V6C3N (space group R3); r²SCAN+SOC; calculated band gap: 0.00 eV
zinc cadmium indium sulfide Zn3Cd2In2S8 (space group F222), (001)-plane biaxial strain: -3.6%; r²SCAN+SOC; calculated band gap: 1.71 eV
ZnCd3Se2Te2 (space group R3m); PBEsol0; calculated band gap: 1.68 eV
Mg5Li intermetallic (space group P-62m); HSE06; calculated band gap: 0.00 eV
tin lead germanide SnPbGe4 (space group Imm2), [010]–[100] shear strain: +6.75%; PBEsol; calculated band gap: 0.00 eV
BeHg2SeTe2 (space group Imm2), P = 3 GPa; r²SCAN+rVV10+SOC; calculated band gap: 0.20 eV
yttrium cobalt boride YCo3B2 (space group P6/mmm), P = 5 GPa; HSEsol; calculated band gap: 0.00 eV; vs expt.: YCo3B2 (P6/mmm) at ambient pressure: band gap 0 eV (a metal, no gap)
wurtzite zinc(II) sulfide (space group P6_3mc), +2.4% [11-20] uniaxial strain; M06-SX; calculated band gap: 3.49 eV; vs expt.: unstrained ZnS (P63mc): band gap 3.87 eV
GeSiO4 (space group I-4), at the lattice parameters of SnSiO4; mBEEF; calculated band gap: 4.86 eV
bct Sn (space group I4/mmm); rSCAN; calculated band gap: 0.00 eV; vs expt.: Sn (α, Fd-3m): band gap 0.0 eV (0 K)
In4C2SSe (space group I-4); TASK; calculated band gap: 1.33 eV
Ba2CaSnSe2S2 (space group P2/m); DD-r²SCANH; calculated band gap: 2.61 eV
cesium rubidium gallium fluoride Cs2RbGaF6 (space group R-3); vdW-DF; calculated band gap: 5.89 eV
ScK2O6Cl (space group Fm-3m); HSE06; calculated band gap: 2.47 eV
barium strontium zirconium sulfide BaSrZrS4 (space group P2_1/m); HSE06; calculated band gap: 3.31 eV
wurtzite cadmium(II) selenide (space group P6_3mc); HSE06; calculated band gap: 1.53 eV; vs expt.: band gap 1.73 eV (wurtzite)